First-principles data

Within DFT-r2SCAN, In2MgN2 (R-3m) is found to have an average volume per atom of 14.6 Å³/atom.
NaLaSe2 (R-3m) was studied in r2SCAN+rVV10, where its average volume per atom equals 28.0 Å³/atom.
B6O18SnSr7 (R-3) was studied in DFT-r2SCAN, where its average volume per atom equals 13.0 Å³/atom.
AgCuCdGeSe4 (I-4) was studied in r2SCAN+rVV10, where its average volume per atom equals 24.3 Å³/atom.
Within DFT-r2SCAN, Ba3O9Re2Sr (P6_3/m) is found to have an average volume per atom of 15.5 Å³/atom.
C8H12CoN2O4S (Pmc21) was studied in r2SCAN+rVV10, where its average volume per atom equals 8.8 Å³/atom.
Within r2SCAN+rVV10, BiSe2 (C2/m) is found to have an average volume per atom of 27.8 Å³/atom.
CuF12Ta2 (P-1) was studied in r2SCAN+rVV10, where its average volume per atom equals 13.1 Å³/atom.
Within DFT-r2SCAN, Ga5P3SSe2 (Pmm2) is found to have an average volume per atom of 22.0 Å³/atom.
Within DFT-r2SCAN, Cu6SnO8 (Fm-3m) is found to have an average volume per atom of 12.7 Å³/atom.
La2NaO6Ta (P2_1/c) was studied in DFT-r2SCAN, where its average volume per atom equals 13.9 Å³/atom.
Within DFT-r2SCAN, N2OSr3Zn (P4/mmm) is found to have an average volume per atom of 18.4 Å³/atom.
Within r2SCAN+U, Bi2NiO6 (Pnnm) is found to have an average volume per atom of 13.2 Å³/atom.
Within DFT-r2SCAN, CaO4Pd3 (Pm-3n) is found to have an average volume per atom of 11.9 Å³/atom. As measured, it has a volume of 11.86 Å³/atom (diffraction).
Bi2Cu4S5 (R-3m) was studied in DFT-r2SCAN, where its average volume per atom equals 19.2 Å³/atom.
Within DFT-r2SCAN, Al3NO3 (Pnma) is found to have an average volume per atom of 9.1 Å³/atom.